Simulation summary

Within r²SCAN, Ba₃Pb₅ (Cmcm, No. 63) is found to have a volume per atom of 37 Å^3/atom. In the lab, Ba3Pb5 (Cmcm) shows a volume of 35.91 Å³/atom (diffraction).

Within r²SCAN, Ra2YPaO6 (C2/m) is found to have a volume per atom of 17 Å^3/atom.

Within r²SCAN, epsilon-TiO is found to have a volume per atom of 10 Å^3/atom. Measurements on TiO (Fm-3m) find a volume of 9.89 Å³/atom (diffraction).

MnRu₂Te (Fm3̄m, No. 225) was studied in r²SCAN, where its volume per atom equals 15 Å^3/atom.

Within r²SCAN, Na₂Lu₅Au₃O₁₀ (R3̄m, No. 166) is found to have a volume per atom of 15 Å^3/atom.

Within HSEsol, Cs2AgCl4 (Cmce) is found to have a volume per atom of 32 Å^3/atom.

MgTe₂ (Pnnm, No. 58) was studied in GGA-PBE, where its volume per atom equals 31 Å^3/atom. Experiment gives MgTe2 (Pa-3) a volume of 28.89 Å³/atom (diffraction).

Within GGA-PBE, LaCuS₂ (P2₁/c, No. 14) is found to have a volume per atom of 21 Å^3/atom. Experiment gives it a volume of 20.70 Å³/atom (diffraction).

MnGaGe (P4/nmm, No. 129) was studied in r²SCAN+rVV10, where its volume per atom equals 16 Å^3/atom.

Within r²SCAN, Cs₂IO₄(O₂) (Cmmm, No. 65) is found to have a volume per atom of 18 Å^3/atom.

Within r²SCANh, GaAlS₃ (Cc, No. 9) is found to have a volume per atom of 22 Å^3/atom.

TiBr₂ (P3̄m1, No. 164) was studied in r²SCAN+U+rVV10, where its volume per atom equals 27 Å^3/atom.